Calculated properties

At the HSE06+BSE level, MgCd3SeTe3 (space group P3m1) (-3.6% biaxial strain in the (0001) plane) shows a median photon energy hν for optical transitions of 4.341 eV.
According to PET-OMat-S (machine-learned potential), Co2ScO6 (space group P-31m) has a lowest zone-center optical phonon frequency (negative if imaginary) of 190.8 cm-1.
At the DFT-PBEsol level, a 2D sheet of SnTe (stannous telluride) shows an electron affinity of 3.44 eV.
According to PET-OMat-S (machine-learned potential), ScCu4Sb2 (space group P4_2/mnm) has a cell volume per atom of 17.2 Å³ per atom.
According to optB88-vdW, Ir7Al3 (space group C2/m) has a density of states N(E) averaged over approximately EF ± 0.2 eV of 0.528 states/eV per atom.
According to rSCAN, WMn2AlB4 (space group Pmmm) (remark: doubtful: it includes the strain energy of another functional's geometry) has a ΔEf of -0.34 eV/atom.
According to DFT-HSE06, Zr2Hf2S7Se (space group Cm) (P = 4 GPa) has a theoretical band gap Eg of 0.88 eV.
At the r²SCAN+D3(BJ) level, RbIrS2 (space group P-3m1) shows a lowest zone-center optical phonon frequency (negative if imaginary) of 74.32 cm-1, an average high-frequency dielectric constant of 7.694 and a directionally averaged long-wavelength refractive index of 2.774.
At the DFT-PBEsol level, Cd4SSe2Te (space group P4/mmm) shows a density of 6.919 g/cm^3, an average nearest-neighbor distance ⟨dNN⟩ of 2.728 Å, a cell parameter a of 4.028 Å, a unit-cell parameter c of 11.35 Å and an average Cd-site bond length (6 nearest neighbors) of 2.845 Å.
According to DFT (LDA), CBrAs (space group R3m) (-1.5% biaxial strain in the (0001) plane, other dimensions held) has a harmonic average of the effective mass of holes over crystal directions of 0.661 m_0, an E_strain of 1.362 meV per atom and a ⟨σ∥⟩ (tension positive) of -0.435 GPa.
At the r²SCAN+D3(BJ) level, Ga2SSeTe (space group Pm) (remark: doubtful) shows a harmonic average of the effective mass of holes over crystal directions of 0.444 m_0.
According to r²SCAN+SOC, Hf2GaC (space group R3m) (remark: doubtful: the average over energy may be far from the value at the Fermi level itself, and can even change the other way) has a density of states N(E) averaged over approximately EF ± 0.2 eV of 0.243 states/eV per atom.
At the DFT (LDA) level, Au5NiBi (space group P4/mmm) shows a cell volume per atom of 18.4 Å³ per atom.
At the r²SCAN+D3(BJ) level, C23H12F3NO6Se4 (space group P-1) shows a harmonic average of the effective mass of holes over crystal directions of 3.131 m_0.
According to DFT-PBEsol, ordered Cd0.8Zn0.2Se (space group I-4) (ε_biax = -3.6% in the (001) plane, all other strains zero) has a harmonic average of the effective mass of holes over crystal directions of 0.164 m_0, an E_strain of 29.06 meV per atom and a ⟨σ∥⟩ (tension positive) of -4.918 GPa.
At the LAK level, W2C (space group P-31m) shows a density of states N(E) averaged over approximately EF ± 0.2 eV of 0.529 states/eV per atom.
At the DFT-r2SCAN level, Cu3AsS4 (space group P-43m) (biaxially strained by -2% in the (111) plane) shows a density of states N(E) averaged over approximately EF ± 0.2 eV of 0.242 states/eV per atom, an E_strain of 7.520 meV per atom and a ⟨σ∥⟩ (tension positive) of -3.244 GPa.
At the DFT-r2SCAN level, LuMn6Se8 (space group Fm-3m) (remark: not the ground state) shows a bulk modulus of 45 GPa.
According to DFT-r2SCAN, Mg6SnAl (space group P4/mmm) (biaxially strained by +1% in the (100) plane) has a density of states N(E) averaged over approximately EF ± 0.2 eV of 0.396 states/eV per atom, an E_strain of 1.442 meV per atom and a ⟨σ∥⟩ (tension positive) of 0.965 GPa.
At the DFT-PBEsol level, Mg2PbHg4Se7 (space group R3m) shows a cell volume per atom of 29.4 Å³ per atom.
At the DFT-r2SCAN level, In5Al3As5Sb3 (space group R3m) shows a density of 5.045 g/cm^3, an average nearest-neighbor distance ⟨dNN⟩ of 2.608 Å, a cell parameter a of 4.318 Å, a unit-cell parameter c of 85.33 Å and an average Al-site bond length (4 nearest neighbors) of 2.586 Å.
At the DFT-PBEsol level, Ta2Ge (space group I4/mmm) (on the lattice of Ta2Sn) shows a bulk modulus of 119 GPa.
At the evGW@r²SCAN level, CsKTi2O12I2 (space group C2) (biaxially strained by +0.8% in the (001) plane) shows a theoretical band gap Eg of 5.62 eV.
According to DFT (LDA), BN (space group F-43m) has an average high-frequency dielectric constant of 4.563, a directionally averaged long-wavelength refractive index of 2.136 and a birefringence n∥ − n⊥ relative to the optic axis of 0.000. When it is measured, the electronic permittivity is 4.5 and the refractive index is 2.1 (zinc blende, 300 K, infrared). When BN (hexagonal layered (hBN), P63/mmc) is measured, the size of the birefringence is 0.9 (single crystal, at 250 nm, optically negative, imaging spectroscopic ellipsometry).